Calculated properties

formula & space group & case & theory & volume [Å³/atom] & observed \\
\hline
W4BC & P2/c & 1 + 1 superlattice & PET-MAD-S 1.6 (machine-learned potential) & 12.7 & - \\
wurtzite HgTe & P63mc & - & LDA & 33.2 & HgTe (F-43m): volume 33.85 Å³/atom (diffraction) \\
YCu$_{3}$AsP & P3m1, trigonal & (1+1) SL & PET-MAD-S 1.6 (machine-learned potential) & 15.5 & - \\
Ta2Nb5V5 & P2/c & 2 + 2 superlattice & GGA-PBEsol & 15.7 & - \\